First-principles data

We ran PBEsol on Co2TiSnO6 (R3) and found that its average volume per atom is 10.6 Å³/atom.

We ran r2SCAN on tetragonal silver indium sulfide and found that its average volume per atom is 24.6 Å³/atom. Measurements on AgInS2 (I-42d) find a volume of 24.16 Å³/atom (diffraction).

When K2S (potassium sulfide) (Fm-3m) is calculated with PET-OMat-S+D3(BJ) (machine-learned potential), the average volume per atom is 33.0 Å³/atom. When it is measured, the volume is 33.65 Å³/atom (diffraction).

When BaSrTiSnO6 (Pmmm) is calculated with MACE-MPA-0 (machine-learned potential), the average volume per atom is 13.4 Å³/atom.

We ran PET-OMat-S (machine-learned potential) on CrGe2Se2S (Immm) and found that its average volume per atom is 20.7 Å³/atom.

We ran PBE on Sc3In2N5 (C2/m) and found that its average volume per atom is 12.1 Å³/atom.

When Cu4OSe (P-43m) is calculated with SevenNet-l3i5 (machine-learned potential), the average volume per atom is 17.5 Å³/atom.

When In4B2As5P (P1) is calculated with PET-OMAD-S (machine-learned potential), the average volume per atom is 22.0 Å³/atom.